DFT results

## CH3NH3GeCl3 (R3m)
G0W0@HSE06 results
least direct gap by G0W0 from HSE06: 5.05 eV
excess of the least direct gap over the band gap by G0W0 from HSE06: 0.00 eV

## CdCu$_{2}$O$_{3}$ (Pmmn)
DFT-r2SCAN results
net moment: 0.00 μB per atom

## CdCl$_{2}$IRb (P4/mbm)
DFT-HSE06 results
computed least direct gap: 2.88 eV

## iron(II) fluoride (FeF$_{2}$) (P-3m1)
r2SCAN+rVV10 results
volume: 11.9 Å³ per atom
experimental value: FeF2 (P42/mnm): volume = 12.16 Å³/atom (diffraction)

## K$_{4}$MnPbTe$_{4}$ (I-4)
DFT-PBE results
net moment: 0.00 μB per atom

## Cs2PoF6 (Cmcm)
DFT-HSE06 results
computed band gap: 6.22 eV

## Ba$_{3}$CO$_{5}$ (C2/m)
DFT-r2SCAN results
volume: 15.7 Å³ per atom

## Ti2Ta3P3 (P63/mcm)
DFT-r2SCAN results
net moment: 0.00 μB per atom

## Pa$_{2}$Th$_{2}$U (C2/m)
DFT-PBE results
net moment: 0.00 μB per atom

## F$_{6}$KNaTh (P-3)
DFT-HSE06 results
computed least direct gap: 9.32 eV

## B$_{4}$Fe$_{4}$ScY (P4/mmm)
DFT-r2SCAN results
computed band gap: 0.00 eV

## iron(II) sulfide (FeS) (R3m)
r2SCAN+rVV10 results
net moment: 0.00 μB per atom